marcasite-type FeP2 (Pnnm): calculated and measured properties

Density
- calculated, r²SCAN+rVV10: 5.22 g/cm³
- calculated, DFT (PBE): 5.088 g/cm³
- calculated, DFT (PBEsol): 5.301 g/cm³
- calculated, DFT (r2SCAN): 5.19 g/cm³
- measured: 5.12 g/cm³ (X-ray)

Band gap
- calculated, DFT (PBEsol): 0.39 eV
- calculated, HSEsol: 1.62 eV
- calculated, LAK: 0.91 eV
- calculated, DFT (PBE): 0.41 eV
- calculated, evGW0: 0.50 eV
- calculated, DD-r²SCANH: 1.10 eV
- calculated, GW (G₀W₀@PBEsol): 0.49 eV
- calculated, PBE0: 2.26 eV
- calculated, DFT (r2SCAN): 0.67 eV
- calculated, hybrid DFT (HSE06): 1.57 eV
- calculated, PW91: 0.41 eV
- calculated, DFT-LDA: 0.34 eV
- calculated, GW (G₀W₀@PBE): 0.54 eV
- calculated, PBEsol0: 2.34 eV
- measured: 0.4 eV (C18)
- measured: 0.37 eV

Formation energy
- calculated, r²SCAN+rVV10: -0.464 eV/atom
- calculated, PET-OMat-S (machine-learned potential): -0.57 eV/atom
- calculated, DFT (r2SCAN): -0.433 eV/atom
- calculated, the RPA on formation and cohesion (on r²SCAN's orbitals): -0.5 eV/atom
- calculated, DFT (PBEsol): -0.68 eV/atom
- calculated, DFT (PBE): -0.561 eV/atom
- measured: -46 kcal/mol, or -0.665 eV/atom (formation enthalpy, 298 K)
- measured: -221 kJ/mol, or -0.7635 eV/atom (formation enthalpy, 298 K, relative to white phosphorus)
- measured: -42 kcal/mol, or -0.607 eV/atom (formation enthalpy, 298 K)
- measured: -192 kJ/mol, or -0.663 eV/atom (formation enthalpy, 298 K)